Simulation summary

Bi1 Ca2 O6 Ta1 [P21/c], pressure: 8 GPa
functional: PBEsol
first-shell Bi bond distance (max.): 2.218 Å
(V − V0)/V0: -6.070 %

AsI3 [R-3], +0.8% uniaxial strain along [1-100]
functional: r2SCAN+D3(BJ)
volume: 39 A^3/atom
measured: unstrained AsI3 (R-3): volume = 40.19 Å³/atom (diffraction)